Crystal; Symmetry; Case; Theory; Remark; Result; observed
alpha-iron; -; -; BLYP; -; "density of states within about 0.2 eV of the Fermi level 1.078 states/eV per atom; mean Fermi velocity 3.537 10⁵ m/s; spin polarisation near the Fermi level 8.32 %; largest spin moment on one atom 2.375 μB"; ordered moment 2.2 μB (for Fe, polarized neutron diffraction)
HfPtS₂Te₂; -; ultrathin sheet; HSEsol; -; computed band gap 0.4 eV; -
HfMoSi; Pnma, no. 62; (001) surface, 12.2 Å film; PBEsol; -; work function 4.3 eV; -
3R-ZIS; -; neutral point defect V_S (next to 3 In and 1 Zn), 28-atom cell, from the pure elements; rev-vdW-DF2; -; formation energy 1.8 eV; -
tantala; Cmmm, no. 65; point defect Ti_Ta, 1 in 8; revPBE; doubtful; "net spin moment of the cell 0.117 μB; largest spin moment on one atom 0.013 μB"; -
SrPd₂BiP; I4mm, no. 107; (110) surface, 8.9 Å film; optB88-vdW; doubtful: it includes the strain energy of another functional's geometry; surface energy 0.7 J/m²; -
silicon-XII; -; (11-20) surface, 7.0 Å film, hydrogen-capped; r2SCAN; -; electron affinity 3.5 eV; -
HfTi2N3; P-3m1; -; RPBE; -; density of states within about 0.4 eV of the Fermi level 0.374 states/eV per atom; -
orthorhombic tridymite (SiO2); C2221; -; MACE-MPA-0 (machine-learned potential); -; volume 16 Å³ per atom; volume 15.08 Å³/atom (diffraction)
SiGe; P3m1, no. 156; -; r2SCAN; -; volume 21 Å³ per atom; -
FeCoMn2; F-43m; -; r2SCAN+rVV10; -; "density of states within about 0.2 eV of the Fermi level 0.789 states/eV per atom; mean Fermi velocity 3.153 10⁵ m/s; spin polarisation near the Fermi level -60.90 %; largest spin moment on one atom 3.685 μB"; -
Sn2SiGe3; Cm; (010) surface, 6.3 Å film, hydrogen-capped; PBEsol; -; "distance between the film's outermost nuclei other than H 4.193 Å; shortest distance between two atoms other than H 2.393 Å"; -
Ga2Al3P5; Imm2; neutral P-on-Ga antisite, 30-atom cell; PBE+D3(BJ); -; "computed widest gap near the Fermi level 0.909 eV; computed gap between filled and empty levels 0.093 eV"; -
zinc-blende gallium(III) phosphide; -; -; PET-OMAD-S (machine-learned potential); -; formation energy -0.4 eV per atom; formation enthalpy -103.8 kJ/mol, or -0.5379 eV/atom (from red phosphorus)
CoCO3; R-3c; -; r2SCAN; -; largest spin moment on one atom 2.599 μB; -
SnSiO₄; Cmmm, no. 65; point defect N_O (next to 1 Si), under +0.8% of biaxial strain in the (001) plane ({001} on the underlying tetragonal axes), 1 in 16; AM05; -; "net spin moment of the cell 1 μB; largest spin moment on one atom 0.620 μB"; -
MnPdGe; -; (10-10)-cut slab, about 10 Å thick; PBEsol; -; magnetic moment 1.2 μB per atom; -
NbZrCN; P4/mmm, no. 123; -; PBEsol; -; volume 11 Å³ per atom; -
NbCu; P63/mmc; (11-20) surface, 4.0 Å film; MACE-MPA-0 (machine-learned potential); -; surface energy 1.0 J/m²; -
Ga₅Al₃As₈; P3m1, no. 156; point defect Si_Ga (site 5 of 5), 1 in 15; PBE+D3; doubtful: it includes the strain energy of another functional's geometry; substitution energy 1.2 eV; -
Cd₂In₂AlGaO₈; C2/m, no. 12; -; PBE; doubtful; hole mass (harmonic mean over directions) 1.440 m_e; -
hcp Co; P63/mmc; (10-10) surface, 6.4 Å film; SevenNet-0 (machine-learned potential); -; surface energy 2.1 J/m²; Co (β (HCP), P63/mmc): mean surface energy 2.1 J/m²
FeNi₂; I4/mmm, no. 139; -; SevenNet-l3i5 (machine-learned potential); -; bulk modulus 222 GPa; -
zirconium ditelluride; P-3m1, no. 164; ultrathin sheet, 3 layers; LDA; -; density of states within about 0.2 eV of the Fermi level 0.334 states/eV per atom; -